HSE06 hybrid DFT predicts that MgTa2O6 (space group P42/mnm) has a calculated widest DOS gap near the Fermi level EF of 4.442 eV and a calculated energy gap between occupied and unoccupied states of 4.442 eV. Experiment gives it a band gap of 4.28 eV (absorption edge in optical transmission).

r2SCAN meta-GGA predicts that a (010)-oriented surface of La2NiPtO6 (lanthanum nickel platinum oxide) (space group P21/c) (11.3-Å-thick slab) has a specific surface energy of 1.48 J/m².

r2SCAN meta-GGA predicts that a (010)-oriented Ba2N2F surface (space group C2/c) (8.2-Å-thick slab) has an average nearest-neighbor distance of 2.080 Å, a slab thickness between the outermost nuclei of 7.231 Å and a shortest interatomic distance of 1.232 Å.

r2SCAN meta-GGA gives a (100)-oriented intermetallic Co4Pt3 surface (space group I4/mmm) (5.3-Å-thick slab) (remark: doubtful: the cells may differ in a second way, such as a distortion that only some of them made, so their differences needn't come from the stated change) a net magnetization of 1.34 μB/atom.